According to G0W0@r2SCAN, plus r2SCAN's shift by spin-orbit coupling, ClMoNa₃O₄ (P4/nmm, #129) (on the r2SCAN structure) has a calculated band gap of 7.57 eV. According to r2SCANh, NdO₄V (I4₁/amd, #141) (on the r2SCAN structure) (remark: 4f levels left out) has a calculated band gap of 4.24 eV. Experimentally, it has an optical gap of 3.72 eV (zircon, single crystal, 298 K, direct, from Urbach-edge fit, optical absorption). According to G0W0@r2SCAN+U, ilmenite FeO₃Ti (R3̄, #148) (on the r2SCAN+U structure) has a calculated band gap of 1.81 eV. According to DFT-HSE06, BeTe (F4̄3m, #216) has a calculated band gap of 2.66 eV. When BeTe (F-43m) is measured, the band gap is 2.8 eV. According to revPBE+D3, alpha-Fe2O3 (R-3c) has a calculated band gap of 0.62 eV. Measurements on Fe2O3 (R-3c) find a band gap of 2.2 eV (hematite). According to r2SCANh, K₂O₅Si₂ (Cc, #9) has a calculated band gap of 5.96 eV. At the PBE+D3 level, FeHoO₃ (Pnma, #62) (remark: 4f levels left out) shows a calculated band gap of 0.52 eV. When it is measured, the optical gap is 2.07 eV (taking the gap as direct, at room temperature, from a Tauc plot of absorbance, on a polycrystal). At the optB88-vdW level, monoclinic O₂W shows a calculated band gap of 0.00 eV. According to BLYP, BiTe₂Tl (R3̄m, #166) has a calculated band gap of 0.57 eV. At the r2SCANh level, monazite-type O₄SeSr (on the r2SCAN structure) shows a calculated band gap of 5.65 eV. At the r2SCAN0 level, BrLaO (P4/nmm, #129) shows a calculated band gap of 6.38 eV. In the lab, BrLaO (P4/nmm) shows an optical gap of 5.35 eV (powder, diffuse reflectance edge). At the DFT-HSE06 level, orthorhombic AlO₃Sm (remark: 4f levels left out) shows a calculated band gap of 6.37 eV. At the PBE0 level, tetragonal TlInTe2 (I4/mcm) (on the r2SCAN+rVV10 structure) shows a calculated band gap of 1.51 eV. In experiments on TlInTe2 (I4/mcm), the band gap is 0.86 eV (indirect). According to r2SCAN0, ClInS₄Sb₂ (C2/m, #12) (on the r2SCAN+rVV10 structure) has a calculated band gap of 2.97 eV. As measured, it has a band gap of 1.8 eV (UV-vis diffuse reflectance). At the DFT-r2SCAN level, rock-salt FNa shows a calculated band gap of 7.39 eV. In the lab, it shows a band gap of 11.0 eV. At the G0W0@r2SCAN level, AgBiP₂S₆ (P1̄, #2) (on the r2SCAN+rVV10 structure) shows a calculated band gap of 2.11 eV. Measurements on it find a band gap of 1.7 eV (powder, 295 K, diffuse reflectance). At the B3LYP level, Ba₂InSmTe₅ (Cmc2₁, #36) (remark: 4f levels left out) shows a calculated band gap of 1.78 eV. At the PBEsol with its own U and V level, Cu₂RbS₄V (Ama2, #40) (on the r2SCAN structure) shows a calculated band gap of 1.49 eV. Experimentally, it has a band gap of 1.45 eV (optical measurement). At the SCAN level, BaCuSeF (P4/nmm) shows a calculated band gap of 1.67 eV. Experiment gives it a band gap of 3.0 eV (optical measurement). At the rVV10 level, MoF5 (C2/m) shows a calculated band gap of 0.35 eV. At the LAK level, CuGa₃K₂Se₆ (C2/c, #15) (on the r2SCAN+rVV10 structure) shows a calculated band gap of 1.91 eV. At the HLE17 level, InNd₄S₉Sb (P4₃2₁2, #96) (on the r2SCAN structure) (remark: 4f levels left out) shows a calculated band gap of 2.68 eV. When InNd4S9Sb (tetragonal) is measured, the band gap is 2.12 eV. According to DD-RSH-CAM with spin-orbit coupling, Na2CdGe2Se6 (Cc) (on the r2SCAN+rVV10 structure) has a calculated band gap of 3.06 eV. At the G0W0@r2SCAN level, CsSe₃YZn (Cmcm, #63) (on the r2SCAN+rVV10 structure) shows a calculated band gap of 3.84 eV. Measurements on CsSe3YZn (Cmcm) find a band gap of 2.41 eV ((010) face, optical). At the r2SCAN0 level, OS₆Sn₂Sr₂Zn (P4̄2₁m, #113) shows a calculated band gap of 4.24 eV. Measurements on it find a band gap of 3.52 eV. At the HLE17 level, monoclinic CaO₆Sr₂W (on the r2SCAN structure) shows a calculated band gap of 3.38 eV. Measurements on it find a band gap of 3.51 eV (double perovskite, powder, optical gap quoted from earlier work). According to HSE06, corrected for spin-orbit coupling, alpha-Bi₂O₅Se (Aem2, #39) has a calculated band gap of 3.78 eV. At the DFT-HSE06 level, O₁₈Se₅Sr₂V₃ (Pnma, #62) (on the r2SCAN+U structure) shows a calculated band gap of 4.00 eV. At the r2SCANh level, alpha-Cr₂O₃ (on the r2SCAN+U structure) shows a calculated band gap of 3.97 eV. Experimentally, Cr2O3 (R-3c) has a band gap of 3.4 eV. At the HISS level, barite-type BaCrO₄ (on the r2SCAN structure) shows a calculated band gap of 5.02 eV. As measured, it has a band gap of 2.6 eV. According to r2SCAN0, InO₃Tb (P6₃cm, #185) (on the r2SCAN structure) (remark: 4f levels left out) has a calculated band gap of 4.53 eV. According to HISS, In₂Na₂S₆Si (Cc, #9) (on the r2SCAN structure) has a calculated band gap of 3.99 eV. Experimentally, In2Na2S6Si (Cc) has a band gap of 3.27 eV (monoclinic).